According to r²SCAN+U, tetragonal Cu4MnTe4 (space group I-42m, tetragonal) has a bulk modulus B0 of 56 GPa.
At the r²SCAN+U level, alpha-vanadium pentoxide (space group Pmmn, orthorhombic) shows a formation enthalpy of -2.29 eV atom⁻¹. As measured, it has a formation enthalpy of -1559 kJ/mol (298 K).
According to DFT-r2SCAN, orthorhombic TmNi6Ge6 (space group Immm, orthorhombic) has a width of the photon-energy range with indefinite permittivity of 0.00 eV, a C* of 5, a L* of 75.5, an a* (CIE 1976 L*a*b*) of 0.00, a b* component in CIE L*a*b* color space of 5 and a smallest principal plasma frequency ħω_p of 2.51 eV.
At the DFT-r2SCAN level, the (021) surface of monoclinic Cu2TeSe3 (space group Cc, monoclinic) shows a surface energy γ of 0.17 J m-2.
According to DFT-r2SCAN, the (10-11) surface of trigonal La2GdO3 (space group P-3m1, trigonal) has a work function φ of 2.63 eV.
At the DFT-HSE06 level, PbZn2SiN4 (space group Pmn21) shows a calculated energy band gap of 1.61 eV.
According to DFT-r2SCAN, monoclinic Gd3As2Te (space group C2/m, monoclinic) (temperature: 300) has a 4-phonon to total scattering rate ratio for heat-carrying modes (phonon BTE, r2SCAN, 300 K) of 6.1 % and a mean free path above which phonons carry half of the heat at room temperature (Boltzmann transport, r²SCAN) of 71.8 nm.
According to DFT-HSE06, tetragonal AgCd2AlS4 (space group I-42m, tetragonal) has a formation enthalpy of -0.84 eV atom⁻¹.
At the r²SCAN+rVV10 level, tetragonal BaTe3O8 (space group P42/m, tetragonal) shows a calculated lowest direct bandgap of 2.99 eV.
At the ensemble Monte Carlo (on r²SCAN's valleys corrected by HSE06, with an input set by hand) level, MgSnP2 (space group I-42d) (bands: hse06, direction: fastest, kelvin: 300, field: 100, length: 50, height: 0.55, mass: 0.115) (remark: with an input chosen by hand) shows an average electron velocity over the first 50 nm at 100 kV/cm of 3.59 10⁷ cm/s and a longitudinal electron mobility (∥ E, Monte Carlo) of 2200 cm²/(V s).
At the DFT-r2SCAN level, monoclinic In3O3(BO3) (space group Cm, monoclinic) shows a formation enthalpy of -1.96 eV atom⁻¹.
At the DFT-HSE06 level, monoclinic Cs3ErS3 (space group C2/m, monoclinic) (remark: 4f levels left out) shows a calculated energy band gap of 3.45 eV.
According to PBEsol+DMFT at 600 K with no U on the anions, orthorhombic FeO (iron(II) oxide) (space group Immm, orthorhombic) has an E(α = 5 μm⁻¹) in DMFT (insulator) of 3.3 eV, a DMFT-calculated linear absorption coefficient for 633 nm light of 0.2 per μm, a 633 nm optical reflectivity within DMFT of 13 %, a calculated paramagnetic bandgap Eg in the dynamical mean-field theory optics calculation of 1.0 eV and a solar absorptance αs of a 200 nm thick film (DMFT) of 8.7 %.
According to r²SCAN+rVV10, the (110) surface of monoclinic AcVO4 (space group P21/c, monoclinic) has an E_vac − E_VBM of 7.17 eV.
According to r²SCAN+rVV10, rhombohedral PrBiSe2 (space group R-3m, rhombohedral) has a shear modulus of 12 GPa and an E-modulus of 33 GPa.
According to DD-r²SCANH with spin-orbit coupling, trigonal MgZn7O8 (space group P3m1, trigonal) has a calculated energy band gap of 3.81 eV.
According to Boltzmann equation in the hybrid HSE06, PdVO3 (space group P-1) (temperature: 300) has a mean relative phonon linewidth at room temperature (BTE, HSE06) of 2.66 % and an off-diagonal share of the lattice thermal conductivity at room temperature in an HSE06 BTE calculation of 4.04 %.
At the r²SCAN+D4 level, PtRhTe3 (space group R-3m) shows an average volume per atom of 23.6 A^3/atom.
At the DFT-r2SCAN level, trigonal Y6NiSi2S14 (space group P3, trigonal) (remark: the magnetic order is undecided) shows a net spin moment of 0.09 μ_B/atom.
At the DFT-HSE06 level, monoclinic Cd3V2O8 (cadmium orthovanadate) (space group C2/m, monoclinic) shows a lattice thermal conductivity κa at room temperature (Boltzmann transport, HSE06 hybrid functional) of 2.89 W m-1 K-1, a κ_lat along the b axis at room temperature from the phonon Boltzmann equation in HSE06 of 2.13 W m-1 K-1, a phonon thermal conductivity along c at room temperature from Boltzmann transport calculations with the HSE06 hybrid functional of 2.44 W m-1 K-1, a phonon mean free path at 50% cumulative lattice thermal conductivity at room temperature (BTE, HSE06) of 13.6 nm, a Tr(κL)/3 of the isotope-pure crystal at room temperature from the phonon Boltzmann equation with HSE06 of 2.50 W m-1 K-1 and a τ_4ph⁻¹/τ_tot⁻¹ for heat-carrying phonons at room temperature (HSE06, Boltzmann equation) of 14.2 %.
At the DFT-r2SCAN level, cubic In2V2O7 (space group Fd-3m, cubic) shows a shear modulus of 60 GPa and an E-modulus of 165 GPa.
At the DFT-r2SCAN level, the (2-1-11) surface of Hf6CN2 (space group P-31m) shows a work function φ of 4.04 eV.
At the r²SCAN+rVV10 level, orthorhombic Hg3CdSe4 (space group Pmn21, orthorhombic) shows a theoretical density of 7.40 g cm⁻³, an energy above the lowest-energy combination of other phases of 25 meV per atom and an atomization energy per atom of 2.14 eV atom⁻¹.
According to DFT-r2SCAN, cubic Laves phase ScCo2 (spin-unpolarized) has a formation enthalpy of -0.13 eV atom⁻¹. In the lab, ScCo2 (Fd-3m) shows a formation enthalpy of -97.5 kJ/mol, or -0.337 eV per atom (give or take 0.022, by direct synthesis calorimetry).
At the r²SCAN+rVV10 level, tetragonal Cd3ZnSe4 (space group I-42m, tetragonal) shows an average volume per atom of 26.8 A^3/atom.
At the r²SCAN+rVV10 level, the (101) surface of tetragonal AgInSiTe4 (space group I-4, tetragonal) (remark: may be polar) shows a surface energy γ of 0.47 J m-2.
According to DFT-r2SCAN, the (001) surface of monoclinic SrPd3P2 (space group C2/m, monoclinic) has a surface energy γ of 0.98 J m-2.
According to DFT-r2SCAN, orthorhombic Tb6RhCd5 (space group Immm, orthorhombic) (remark: 4f levels left out) has a calculated energy band gap of 0.00 eV.
According to DFT-r2SCAN, Tb2Ni2In (space group Cmmm) has a formation enthalpy of -0.56 eV atom⁻¹.
According to DFT-HSE06, BaC4O4 (space group I4/mcm) has a calculated energy band gap of 4.15 eV.
At the r²SCAN+rVV10 level, triclinic CdIn3AsTe4 (space group P1, triclinic) shows a net spin moment of 0.00 μ_B/atom.
According to DFT-r2SCAN, zinc-blende gallium arsenide (space group F-43m, cubic) has a formation enthalpy of -0.45 eV atom⁻¹. Experiment gives it a formation enthalpy of -71 kJ/mol (298 K).